Within r²SCAN+D3(BJ)-ATM, VCa2O3 (space group C2/m) is found to have a calculated max. energy gap near EF of 1.506 eV and a calculated energy separation between the highest filled and lowest empty states of 1.506 eV.
Hg substituting for Ag in Ag2KRb3P2 (space group Pm) (on 1 of 8 sublattice sites) was studied in r²SCAN, where its calculated max. energy gap near EF equals 1.228 eV and its calculated energy separation between the highest filled and lowest empty states equals 0.000 eV.
Within PBEsol+D3, Sb substituting for Se in CuAlSeTe (space group I212121) (1 in 8) is found to have a calculated max. energy gap near EF of 0.608 eV and a calculated energy separation between the highest filled and lowest empty states of 0.000 eV.
Pt substituting for Ag in Ag3VTe4 (space group P-43m) (1 in 12) was studied in TASK, where its calculated max. energy gap near EF equals 0.536 eV and its calculated energy separation between the highest filled and lowest empty states equals 0.000 eV.
Ge substituting for As in AgAl3As2Se2 (space group P-4m2) (1 in 8) was studied in HSE06, where its calculated max. energy gap near EF equals 1.634 eV and its calculated energy separation between the highest filled and lowest empty states equals 0.000 eV.
Pt substituting for Ir in IrTe6I3 (space group R-3c) (1 in 4) was studied in r²SCAN+rVV10, where its calculated max. energy gap near EF equals 0.975 eV and its calculated energy separation between the highest filled and lowest empty states equals 0.000 eV.
In substituting for Mg (6-fold site) in Mg2Mo3O8 (space group P63mc) (1 in 4) was studied in TASK (remark: doubtful: a label or description may not fit the structure that was computed), where its calculated max. energy gap near EF equals 0.903 eV and its calculated energy separation between the highest filled and lowest empty states equals 0.000 eV.
HgCd2Se3 (space group R3) was studied in SCAN+rVV10, where its calculated max. energy gap near EF equals 0.233 eV and its calculated energy separation between the highest filled and lowest empty states equals 0.233 eV.
Within HSEsol, Mo substituting for Te (4-fold site) in Ga2Te5 (space group I4/m) (1 in 20) is found to have a calculated max. energy gap near EF of 1.454 eV, a calculated energy separation between the highest filled and lowest empty states of 1.454 eV, a total magnetic moment per cell of 4 μB and a maximum site-projected spin moment of 3.263 μB. Experimentally, Ga2Te5 (I4/m) has a smallest direct gap of 1.36 eV (film, optical absorption corrected for scattering).
TiSi2C3 (space group P3m1) was studied in HSE06, where its calculated max. energy gap near EF equals 1.943 eV and its calculated energy separation between the highest filled and lowest empty states equals 1.943 eV.
Within PBEsol, a neutral O vacancy defect (site 3 of 4) in Zn2Cd3Mg3O8 (space group C2/m) (32 atoms/cell) is found to have a calculated max. energy gap near EF of 0.666 eV and a calculated energy separation between the highest filled and lowest empty states of 0.666 eV.
PtSn3S4Se4 (space group P1) was studied in HSE06+D3(BJ), where its calculated max. energy gap near EF equals 1.312 eV and its calculated energy separation between the highest filled and lowest empty states equals 1.312 eV.
Within r²SCAN+D4, a neutral O vacancy (3-fold site) in SrCO3 (space group Imm2) (30-atom cell) is found to have a calculated max. energy gap near EF of 3.666 eV and a calculated energy separation between the highest filled and lowest empty states of 3.666 eV.
HgCd3Se2Te2 (space group Cmm2) was studied in LAK, where its calculated max. energy gap near EF equals 0.688 eV and its calculated energy separation between the highest filled and lowest empty states equals 0.688 eV.
Within GAM, Ce substituting for Ti in Ruddlesden-Popper TiSr2O4 (on 1 of 5 sublattice sites) is found to have a calculated max. energy gap near EF of 1.935 eV and a calculated energy separation between the highest filled and lowest empty states of 1.935 eV. Measurements on undoped TiSr2O4 (I4/mmm) find a band gap of 3.25 eV (powder, photoelectrochemical photocurrent spectrum).
I substituting for S (site 3 of 3) in SnAgLa3S7 (space group P6_3) (on 1 of 28 sublattice sites) was studied in PBEsol (remark: doubtful: the moment doesn't fit the electron count, so bands are partly filled on this k-mesh), where its calculated max. energy gap near EF equals 1.538 eV and its calculated energy separation between the highest filled and lowest empty states equals 0.000 eV.